1. AlCu (space group P4/nmm): EAM (force field) volume per atom 14 Å^3/atom [lab value: AlCu (C2/m): volume 14.03 Å³/atom (diffraction)]